DFT results

Q: What does r2SCAN+rVV10 give for a neutral H vacancy (site 4 of 4) in ZnN2H4Te (P21) (32-atom cell) (remark: doubtful)?
A: The computed max. energy gap near EF is 1.456 eV.

Q: What does r2SCAN-L give for an Ir-for-Lu substitution in LuTaO4 (lutetium tantalate) (P2/c) (sublattice concentration 1/4)?
A: The computed max. energy gap near EF is 2.028 eV and the computed highest occupied to lowest unoccupied eigenvalue gap is 2.028 eV.

Task: estimate the DD-r2SCANH result for neutral S on the Cu site in CsCuS (Cmcm) (36-atom supercell) (remark: doubtful: the k-mesh, or the interpolation on it, may be too coarse).
Answer: computed max. energy gap near EF 2.579 eV

Task: estimate the hybrid DFT (HSE06) result for hexagonal magnesium boron nitride.
Answer: computed max. energy gap near EF 2.592 eV and computed highest occupied to lowest unoccupied eigenvalue gap 2.592 eV

Task: estimate the GW (G₀W₀@r2SCAN) result for a C-for-S substitution (site 1 of 3) in wurtz-stannite AgCd2GaS4 (sublattice concentration 1/16) (remark: doubtful).
Answer: computed max. energy gap near EF 0.896 eV
In the lab, undoped AgCd2GaS4 (Pmn21) shows a band gap of 2.15 eV (300 K).

Task: estimate the DFT (r2SCAN) result for RbBeI3 (C2/m).
Answer: computed max. energy gap near EF 4.622 eV and computed highest occupied to lowest unoccupied eigenvalue gap 4.622 eV

Task: estimate the DFT (r2SCAN) result for a F-for-O substitution (site 5 of 12) in RbHSeO4 (rubidium hydrogen selenate) (P1) (4.17% F doping).
Answer: computed max. energy gap near EF 2.763 eV and computed highest occupied to lowest unoccupied eigenvalue gap 1.336 eV

Q: What does r2SCAN50 give for a neutral O vacancy (site 2 of 4) in Al2V2O7 (C2/c) (44-atom cell)?
A: The computed max. energy gap near EF is 5.532 eV, the computed highest occupied to lowest unoccupied eigenvalue gap is 5.532 eV, the M_tot per cell is 10 Bohr magnetons and the largest on-site spin moment is 1.533 Bohr magnetons.

Q: What does DFT (LDA) give for BiS2 (bismuth disulfide) (C2/m)?
A: The computed max. energy gap near EF is 0.897 eV and the computed highest occupied to lowest unoccupied eigenvalue gap is 0.897 eV.
When BiS2 (C2/m) is measured, the band gap is 1.1 eV (monoclinic high-pressure phase, powder, UV-Vis-NIR spectroscopy).

Task: estimate the hybrid DFT (HSE06) result for a Ru-for-Sn substitution in K2NiF4-type barium orthostannate (sublattice concentration 1/5).
Answer: computed max. energy gap near EF 2.331 eV, computed highest occupied to lowest unoccupied eigenvalue gap 2.331 eV, M_tot per cell 2 Bohr magnetons and largest on-site spin moment 1.287 Bohr magnetons

Q: What does vdW-DF-cx give for MgPbS2 (R-3m)?
A: The computed max. energy gap near EF is 0.817 eV and the computed highest occupied to lowest unoccupied eigenvalue gap is 0.817 eV.

Task: estimate the GFN1-xTB (tight binding) result for neutral Si on the Ge site (site 3 of 4) in ordered Ge0.8Si0.2 (C2/m) (30-atom supercell).
Answer: computed max. energy gap near EF 0.225 eV and computed highest occupied to lowest unoccupied eigenvalue gap 0.225 eV
Measurements on undoped Ge0.8Si0.2 (diamond, random alloy, Fd-3m) find a band gap of 0.85 eV (300 K).

Q: What does hybrid DFT (HSE06) give for an Au-for-Cd substitution (site 1 of 2) in ordered Cd0.75Hg0.25S0.5Te0.5 (Amm2) (sublattice concentration 1/12) (remark: doubtful: the run may have ended in a false, metastable or unconverged electronic or spin state)?
A: The computed max. energy gap near EF is 0.469 eV.

Q: What does hybrid DFT (HSE06) give for F substituting for N (site 2 of 2) in orthorhombic MgSiN2 (Pna21) (1 in 16)?
A: The computed max. energy gap near EF is 3.901 eV and the computed highest occupied to lowest unoccupied eigenvalue gap is 3.901 eV.
When undoped MgSiN2 (Pna21) is measured, the band gap is 5.6 eV (X-ray emission and absorption).

Task: estimate the WC result for Cs4Fe4TeI15 (P1) (remark: not the ground state).
Answer: computed max. energy gap near EF 0.233 eV and computed highest occupied to lowest unoccupied eigenvalue gap 0.233 eV

Task: estimate the EV93 result for Zn substituting for Ti in half-Heusler TiPtGe (F-43m) (1 in 8).
Answer: computed max. energy gap near EF 0.639 eV and computed highest occupied to lowest unoccupied eigenvalue gap 0.000 eV

Q: What does TASK give for a Sb-for-S substitution (site 1 of 2) in SrGa2S4 (strontium thiogallate) (Cccm) (sublattice concentration 1/32)?
A: The computed max. energy gap near EF is 1.616 eV and the computed highest occupied to lowest unoccupied eigenvalue gap is 1.365 eV.
As measured, undoped SrGa2S4 (orthorhombic layered, Fddd) has a band gap of 3.93 eV (powder, UV-vis-NIR diffuse reflectance).

Task: estimate the hybrid DFT (HSE06) result for ordered VW0.5Mo0.5Te4 (P3m1).
Answer: computed max. energy gap near EF 0.256 eV, computed highest occupied to lowest unoccupied eigenvalue gap 0.256 eV and largest on-site spin moment 1.412 Bohr magnetons

Task: estimate the MS-B86bl result for S substituting for O (site 1 of 4) in CaGa4O7 (C2/c) (1 in 14).
Answer: computed max. energy gap near EF 2.248 eV and computed highest occupied to lowest unoccupied eigenvalue gap 2.248 eV

Q: What does M08-SO give for SrY2F8 (C2)?
A: The computed max. energy gap near EF is 12.02 eV and the computed highest occupied to lowest unoccupied eigenvalue gap is 12.02 eV.

Q: What does GW (G₀W₀@r2SCAN) give for a Te-for-Cl substitution (site 1 of 3) in WCl4 (tungsten tetrachloride) (C2/m) (sublattice concentration 1/24) (remark: doubtful)?
A: The computed max. energy gap near EF is 1.229 eV.

Task: estimate the BEEF-vdW result for a neutral vacancy on the F sublattice (next to 1 Ni) in a sheet of NiBi2F8 (33-atom supercell).
Answer: computed max. energy gap near EF 0.486 eV and computed highest occupied to lowest unoccupied eigenvalue gap 0.024 eV

Task: estimate the hybrid DFT (HSE06) result for an Au-for-Hg substitution in LiHg2TlS4 (I-42m) (sublattice concentration 1/8) (remark: doubtful).
Answer: computed max. energy gap near EF 0.576 eV and M_tot per cell 1 Bohr magnetons

Q: What does hybrid DFT (HSE06) give for In substituting for Sn (site 2 of 3) in Sn3GeS3Se5 (P3m1) (1 in 12)?
A: The computed max. energy gap near EF is 0.545 eV and the computed highest occupied to lowest unoccupied eigenvalue gap is 0.000 eV.